WC run on Ni3CuIn2 in P-6m2, at 12 GPa finished: DOS near EF (about ±0.2 eV) = 0.483 states/eV per atom
PBEsol run on monoclinic Cu7InO4 in P2/m, +2% strain applied along the [001] axis finished: unit-cell parameter a = 4.226 Å, b = 5.726 Å, D_calc = 6.259 g/cm^3, mean NN distance = 1.893 Å, shortest Cu nearest-neighbour distance = 1.830 Å, longest Cu bond length in the first coordination shell = 1.872 Å
PBE run on Al3NPAs in P3m1 finished: formation energy per atom = -0.48 eV per atom
SevenNet-l3i5 (machine-learned potential) run on CrTiCN in Cm, +1.5% biaxial strain in the (001) plane, other dimensions held finished: mean biaxial stress (tension positive) = 9.478 GPa
r²SCAN run on tetragonal ZnLaPt2 in P4/mmm finished: formation energy per atom = -0.77 eV per atom
SevenNet-0 (machine-learned potential) run on trigonal NiCo2Fe3 in P-3m1 finished: lowest optical-branch frequency at the BZ center (negative for an imaginary mode) = 90.86 cm⁻¹
PBEsol run on SrSc2ZrO6 in P4/mmm finished: D_calc = 4.881 g/cm^3, mean NN distance = 2.122 Å, unit-cell parameter a = 3.914 Å, lattice constant c = 8.099 Å, average Sr-site bond length (4 nearest neighbors) = 2.768 Å
r²SCAN run on monoclinic NiSr3Si2O8 in C2/c finished: largest atomic spin magnetic moment = 1.730 Bohr magnetons
PET-OMat-S (machine-learned potential) run on ScAlN2 in P3m1, at 5 GPa finished: B0 = 171 GPa
r2SCAN+rVV10 run on 2H-tantalum(IV) sulfide finished: DOS near EF (about ±0.2 eV) = 0.709 states/eV per atom
PBEsol run on B2 TlMg in Pm-3m, (001) plane strained biaxially by -0.75% (remark: doubtful) finished: E_strain = 0.597 meV/atom
HSE06@PBE run on orthorhombic GeZrO4 in Cmmm finished: computed Eg = 3.07 eV
PET-OMAD-S (machine-learned potential) run on orthorhombic AgPtMo2 in Pmm2, -2% strain applied along the [001] axis finished: E_strain = 6.145 meV/atom, uniaxial stress (tension positive) = -6.506 GPa
LDA run on tetragonal AuHf2 in I4/mmm finished: DOS near EF (about ±0.2 eV) = 0.353 states/eV per atom, ⟨vF⟩ = 5.233 10⁵ m/s
PBE run on SnTeSe, two-dimensional crystal, at the lattice parameters of WTeSe finished: DOS near EF (about ±0.2 eV) = 0.257 states/eV per atom
r²SCAN run on rhombohedral Sn2Si3C4Ge in R3m, (0001) plane strained biaxially by -0.5% finished: DOS near EF (about ±0.2 eV) = 0.091 states/eV per atom
PBE+D3(BJ) run on hexagonal MoSSe in P-6m2, (0001) plane strained biaxially by +1.5% finished: lowest optical-branch frequency at the BZ center (negative for an imaginary mode) = 32.83 cm⁻¹
WC run on tetragonal PbCa2BaSe in P4/mmm finished: formation energy per atom = -0.99 eV per atom
PBEsol run on triclinic HgMgAg2As2S6 in P1, +0.75% strain applied along the [100] axis finished: computed Eg = 1.24 eV
PBEsol run on tetragonal NbGaPb2O6 in P4/mmm, +1% (100) biaxial strain, out-of-plane dimension fixed (remark: doubtful) finished: effective mass of electrons = 0.41 m0
optB88-vdW run on orthorhombic Sn2Ag3Ni3 in Pmm2 finished: formation energy per atom = 0.14 eV per atom
PBE run on K2Se3 in Cmc21, -3% biaxial strain in the (010) plane finished: effective mass of electrons = 0.54 m0
r²SCAN run on orthorhombic PdNiGe2 in Pmn2_1 finished: longest Ni bond length in the first coordination shell = 2.910 Å
MACE-MPA-0 (machine-learned potential) run on trigonal ZnCd2CaO4 in P3m1 finished: VRH shear modulus G = 20.28 GPa, modulus of elasticity (Hill average) = 56.55 GPa, second-order elastic constant C11 = 122.4 GPa, second-order elastic constant C12 = 80.25 GPa, second-order elastic constant C13 = 74.80 GPa, second-order elastic constant C33 = 104.4 GPa
PBEsol run on monoclinic AgLiF2 in Cm, under uniaxial strain of -2.4% in the [100] direction, other dimensions fixed finished: mean NN distance = 2.030 Å, shortest F nearest-neighbour distance = 1.885 Å, longest F bond length in the first coordination shell = 2.042 Å
PBEsol run on rhombohedral In3Au2Pd in R3m finished: DOS near EF (about ±0.2 eV) = 0.404 states/eV per atom
r²SCAN run on orthorhombic ordered TaAs0.5P0.5 in Imm2, -3% (001) biaxial strain, out-of-plane dimension fixed finished: mean NN distance = 2.499 Å, shortest As nearest-neighbour distance = 2.542 Å, longest As bond length in the first coordination shell = 2.565 Å
PBEsol run on orthorhombic Hf3Si3N8 in Imm2 finished: hole effective mass (harmonic mean over directions) = 1.904 m0
SevenNet-0 (machine-learned potential) run on trigonal ordered Sn0.375Ge0.375Si0.25 in P3m1 finished: B0 = 48 GPa
PBEsol run on ferroelectric LN in R3c, R3c starting geometry finished: low-frequency dielectric constant = 38.3; vs experiment: static permittivity 28 (single crystal, 298 K, component along modulating field)
PET-MAD-S 1.6 (machine-learned potential) run on galena (lead(II) sulfide), orthorhombic Pmmn starting cell finished: volume = 26.8 A^3/atom; vs experiment: volume 25.86 Å³/atom (120 K, diffraction)
PBE run on Ga2AlAs2P in I-4m2 finished: B0 = 68 GPa